| Crystal | Symmetry | Case | Functional | Remark | Result | experimental value |
|---|---|---|---|---|---|---|
| monoclinic Rb2ZrClI3Br2 | Cm, no. 8 | - | r²SCAN | - | calculated direct band gap 2.312 eV | - |
| CrNi2 | Immm | on the lattice of MoNi2 | PBEsol | without LO-TO splitting | ω_max(Γ) 232 cm⁻¹ | - |
| monoclinic TiTa2W | C2, no. 5 | - | r²SCAN | - | average DOS within approximately ±0.4 eV of the Fermi level 1.042 states/eV per atom; frequency of the highest optical mode at Γ in the computed cell 255.9 cm⁻¹; mixing enthalpy with respect to Immm TiW3 and Immm TiTa3 -41.60 meV per atom | - |
| C15 GdNi2 | - | - | PBEsol+U | - | magnetic moment 0.00 μB/atom | saturation moment per atom 2.307 μB (magnetization) |
| Ta6CN5 | P-6m2 | - | r²SCAN | - | average DOS within approximately ±0.4 eV of the Fermi level 0.253 states/eV per atom | - |
| wurtzite AlP | P63mc | at 6 GPa | HSE06 | - | calculated band gap E_g 2.62 eV | AlP (zincblende, F-43m) at ambient pressure: band gap 2.45 eV (298 K, indirect) |
| AgCuF6 | P312 | +3.6% shear strain between [11-20] and [1-100] | HISS | - | calculated band gap E_g 3.27 eV | - |
| rhombohedral MgHg2ZnSe4 | R3m, no. 160 | - | PET-OMAD-S (machine-learned potential) | - | lowest q = 0 optical phonon frequency ν_opt (minus sign if imaginary) 19.50 cm⁻¹ | - |
| tetragonal SrPd2P2 | P4/mmm, no. 123 | - | r²SCAN-L | - | heat of formation -0.81 eV/atom | - |
| rhombohedral TaV2C2 | R-3m, no. 166 | - | HSE06 | without LO-TO splitting | ω_max(Γ) 678 cm⁻¹ | - |
| tetragonal La2Y2Ge2O | I4/mmm, no. 139 | keeping the La2Y2Sn2O lattice | r²SCAN | doubtful: the average over energy may be far from the value at the Fermi level itself, and can even change the other way | average DOS within approximately ±0.2 eV of the Fermi level 1.059 states/eV per atom | - |
| monoclinic Sc6Sn2SiTe3 | C2/m, no. 12 | P = 1.5 GPa | r²SCAN | - | maximum first-shell Sn–neighbour separation r_max 2.869 angstrom; (V − V_0)/V_0 -2.208 % | - |
| SrAg4P2 | R-3m | - | v2-sregTM | - | average DOS within approximately ±0.2 eV of the Fermi level 0.093 states/eV per atom | - |
| tetragonal LiAcPH | P4/nmm, no. 129 | - | PBEsol | - | harmonic average of the effective mass of holes over crystal directions 0.408 mₑ; G_H 36.87 GPa; E_VRH 91.19 GPa; C11 149.8 GPa; C12 29.25 GPa | - |
| Na2HgSiSe4 | I-42m | - | PBEsol | - | calculated band gap E_g 1.41 eV | - |
| tetragonal V2Al3 | P4/m, no. 83 | - | HSE06 | - | calculated band gap E_g 0.00 eV | - |
| α-MgCl2 | R-3m | +1.8% shear strain between [1-100] and [11-20] | optPBE-vdW | - | strain-induced change in total energy 0.602 meV per atom; shear stress component 0.474 GPa | - |
| Na2HgSnSe4 | I-4 | - | r²SCAN | - | heat of formation -0.76 eV/atom | - |
| orthorhombic Y4Se3O4 | Amm2, no. 38 | - | HSE06 | - | mean atomic volume 17.9 Å^3/atom | - |
| orthorhombic VWPd2 | Cmmm, no. 65 | - | PBEsol | - | lowest q = 0 optical phonon frequency ν_opt (minus sign if imaginary) 86.94 cm⁻¹; electron-phonon coupling strength λ 0.487; electron mean free path λ (300 K) 5.320 nm | - |
| tetragonal HgAu5Cu2 | I4/mmm, no. 139 | - | r²SCAN | - | mean atomic volume 16.5 Å^3/atom | - |
| 1T-PtS2 | - | +3% equibiaxial strain in (10-10) | SevenNet-l3i5+D3(BJ) (machine-learned potential) | - | strain-induced change in total energy 10.70 meV per atom; mean biaxial stress (tension positive) 3.069 GPa | - |
| CoNi3Ga4Ge4 | I-42m | -1.2% uniaxial strain along [110] | LDA | - | calculated band gap E_g 0.00 eV | - |
| rhombohedral Al3B2P3As2 | R3m, no. 160 | - | HSE06 | without LO-TO splitting | ω_max(Γ) 758 cm⁻¹ | - |